AlTaWO7 [P63mc] | r2SCAN+rVV10 | net magnetization: 0.00 μB per atom
Nb2InSn [No. 44] | r2SCAN | net magnetization: 0.00 μB per atom
Ta3N2 [No. 139] | r2SCAN | net magnetization: 0.00 μB per atom
Ce3EuErN5 [No. 2] | r2SCAN (remark: 4f moments left out; the magnetic order is undecided) | net magnetization: 0.00 μB per atom
Ti2TaC [No. 194] | r2SCAN | net magnetization: 0.00 μB per atom
KLaSi [No. 2] | r2SCAN | net magnetization: 0.01 μB per atom
Li5MgNi2ScIrO10 [No. 5] | r2SCAN | net magnetization: 0.00 μB per atom
YCoSi2 [No. 166] | r2SCAN | net magnetization: 0.00 μB per atom
Fe3Ge [Fm-3m] | r2SCAN | net magnetization: 1.79 μB per atom; vs experiment: saturation moment per atom = 1.323 μB (saturation magnetisation)
Ca2LaGaS5 [Cmc21] | r2SCAN | net magnetization: 0.00 μB per atom
K2ReCl2F4 [No. 148] | r2SCAN (remark: the magnetic order is undecided) | net magnetization: 0.11 μB per atom
ScNi4Si3 [No. 36] | r2SCAN | net magnetization: 0.00 μB per atom